Simulation summary

HSE06 run on monoclinic Pb4SnSTe4 (Cm, No. 8), (010) surface plane, t_film = 4.6 Å finished: IP = 5.0 eV
LDA run on rhombohedral CaLaPTe (R3m, No. 160), (11-20) surface plane, t_film = 10.8 Å finished: IP = 4.0 eV
MGGAC run on rhombohedral KCa2O6I (R3, No. 146) finished: calculated maximum bandgap in the neighbourhood of the Fermi energy = 3.733 eV, calculated HOMO-LUMO energy gap ΔE_HL = 3.733 eV
vdW-DF2 run on tetragonal FeRhNi6 (P4/mmm, No. 123), cobalt incorporated on the iron sublattice, on 1 of 4 sublattice sites finished: density of states within about 0.4 eV of the Fermi energy = 1.398 states/eV per atom, near-E_F spin polarization = -43.20 %, net μ_spin per cell = 27.54 Bohr magnetons, maximum local spin moment = 2.759 Bohr magnetons
r2SCAN run on orthorhombic Sr2Pt3NiAl4 (C222, No. 21), lanthanum incorporated on the strontium sublattice, on 1 of 6 sublattice sites finished: unit cell dimension a = 6.157 angstrom, lattice parameter b = 6.187 angstrom, c-axis lattice parameter = 10.12 angstrom, avg. dopant–NN distance (17 neighbors) = 3.346 angstrom, per-atom volume change ΔV/V_0 = -0.192 %
rVV10 run on trigonal GaAlSeS (P-3m1, No. 164), 2D slab, 4-layer slab finished: cleaving energy = 0.3 J/m²
r2SCAN run on rhombohedral LiMgH3 (R-3, No. 148), (11-20) surface plane, t_film = 9.9 Å finished: IP = 5.6 eV
PET-MAD-S 1.6 (machine-learned potential) run on Ta3Mo2 (I4/mmm) finished: modulus of rigidity (Hill average) = 79.15 GPa, E_Hill = 206.4 GPa, c11 = 297.0 GPa, c12 = 115.2 GPa, c13 = 117.0 GPa, c33 = 284.9 GPa
r2SCAN run on orthorhombic mercuric selenide (Pmmn, No. 59), (001) surface plane, t_film = 6.4 Å finished: IP = 5.0 eV [measured: HgSe (F-43m): ionisation energy = 5.8 eV (photoelectric threshold)]
PBEsol+SOC run on hexagonal Fe6SiGe2 (P-62m, No. 189), (10-10) surface plane, t_film = 5.6 Å finished: density of states within about 0.2 eV of the Fermi energy = 0.890 states/eV per atom, maximum local spin moment = 2.475 Bohr magnetons, maximum absolute local orbital moment = 0.078 Bohr magnetons
MS0 run on monoclinic Rb2PtTe2 (C2/m, No. 12) finished: calculated maximum bandgap in the neighbourhood of the Fermi energy = 1.178 eV, calculated HOMO-LUMO energy gap ΔE_HL = 1.178 eV
MS-PBEl run on orthorhombic ZrTi2VN4 (F222, No. 22), neutral titanium monovacancy (site 2 of 2), supercell size: 32 atoms finished: density of states within about 0.4 eV of the Fermi energy = 0.309 states/eV per atom, near-E_F spin polarization = 6.49 %, net μ_spin per cell = 0.917 Bohr magnetons, maximum local spin moment = 1.897 Bohr magnetons
LDA run on gupeiite (triiron silicide) finished: density of states within about 0.4 eV of the Fermi energy = 1.034 states/eV per atom, near-E_F spin polarization = 26.75 %, maximum local spin moment = 2.340 Bohr magnetons [measured: ordered moment = 1.2 μB (for Fe)]
PBEsol run on Sr2PdZnAl6 (R-3), Si substituting for Al, 1 in 24 finished: ΔE_sub = 0.3 eV
DD-RSH-CAM run on orthorhombic LiH2AsOF6 (Imma, No. 74), neutral fluorine monovacancy (site 1 of 2), supercell size: 44 atoms finished: calculated HOMO-LUMO energy gap ΔE_HL = 6.683 eV, net μ_spin per cell = 1 Bohr magnetons
r2SCAN run on orthorhombic CoCrP2 (Pmc2_1, No. 26) finished: unit cell dimension a = 3.152 angstrom, lattice parameter b = 5.807 angstrom, c-axis lattice parameter = 5.206 angstrom, volumetric mass density = 6.026 g/cm^3, ⟨d_NN⟩ = 2.254 angstrom, smallest interatomic separation = 2.225 angstrom
PBEsol run on rhombohedral Sc3HfPd4 (R-3m, No. 166), tungsten incorporated on the hafnium sublattice, on 1 of 4 sublattice sites finished: density of states within about 0.4 eV of the Fermi energy = 0.793 states/eV per atom
r2SCAN run on AlF3 (Pm-3m), neutral He interstitial, 64-atom cell finished: largest host-atom relaxation distance = 0.008 angstrom
r2SCAN+SOC run on trigonal YGa3Al2 (P-3m1, No. 164), (11-20) surface plane, t_film = 6.8 Å (remark: doubtful) finished: density of states within about 0.2 eV of the Fermi energy = 0.410 states/eV per atom
PBEsol run on monoclinic Ba6PtS5 (C2/m, No. 12) finished: calculated maximum bandgap in the neighbourhood of the Fermi energy = 2.468 eV, calculated HOMO-LUMO energy gap ΔE_HL = 2.468 eV
MVS run on rhombohedral Sc2Fe3Ir (R-3m, No. 166), neutral iron-on-scandium antisite, supercell size: 24 atoms finished: density of states within about 0.4 eV of the Fermi energy = 0.452 states/eV per atom, near-E_F spin polarization = -23.86 %, net μ_spin per cell = 31.84 Bohr magnetons, maximum local spin moment = 3.243 Bohr magnetons
PBEsol+SOC run on orthorhombic UMnO4 (Imma, No. 74), copper incorporated on the manganese sublattice, on 1 of 4 sublattice sites (remark: doubtful: the moment doesn't fit the electron count, so bands are partly filled on this k-mesh) finished: net μ_spin per cell = 13.82 Bohr magnetons, maximum local spin moment = 3.919 Bohr magnetons, maximum absolute local orbital moment = 0.322 Bohr magnetons
HSE06 run on HfZrAs2S2 (Imm2), (100) surface, 3.6 Å film (remark: doubtful: the gap is so narrow that the bands may be crossed or inverted) finished: calculated VBM–CBM gap = 0.1 eV
HSE06 run on hexagonal tricopper silicide (P6_3/mmc, No. 194), (0001) surface plane, t_film = 6.1 Å finished: calculated VBM–CBM gap = 0.0 eV
HSE06 run on monoclinic Cs2CeIBr5 (Cm, No. 8) finished: calculated VBM–CBM gap = 2.3 eV
SevenNet-0 (machine-learned potential) run on orthorhombic TiW3N4 (Imm2, No. 44), (100) surface plane, t_film = 4.3 Å finished: surface energy = 1.6 J/m²
r2SCAN run on hexagonal MnNi5 (P-62m, No. 189) finished: unit cell dimension a = 4.343 angstrom, c-axis lattice parameter = 4.038 angstrom, volumetric mass density = 8.771 g/cm^3, ⟨d_NN⟩ = 2.470 angstrom, smallest interatomic separation = 2.459 angstrom
HSE06 run on α-silver aluminum oxide, platinum incorporated on the silver sublattice, on 1 of 7 sublattice sites finished: calculated maximum bandgap in the neighbourhood of the Fermi energy = 1.873 eV, calculated HOMO-LUMO energy gap ΔE_HL = 0.000 eV [measured: undoped AgAlO2 (3-layer polytype, R-3m): band gap = 3.2 eV (powder, diffuse reflectance)]
AM05 run on rhombohedral Zr2Nb3Fe (R-3m, No. 166), ruthenium incorporated on the iron sublattice, on 1 of 4 sublattice sites finished: density of states within about 0.4 eV of the Fermi energy = 0.950 states/eV per atom
PET-OMAD-S (machine-learned potential) run on orthorhombic CdHg2SSe2 (Cmc2_1, No. 36) finished: cell volume per atom = 27 A^3/atom
r2SCAN run on Mo2SSe2Te (R3m), neutral S-on-Te antisite, 24-atom cell finished: calculated maximum bandgap in the neighbourhood of the Fermi energy = 0.534 eV, calculated HOMO-LUMO energy gap ΔE_HL = 0.534 eV
r2SCAN+SOC run on orthorhombic Ti4GeN2 (Cmcm, No. 63), zirconium incorporated on the titanium sublattice (14-fold site), on 1 of 24 sublattice sites (remark: doubtful: it includes the strain energy of another functional's geometry) finished: ΔE_sub = 0.4 eV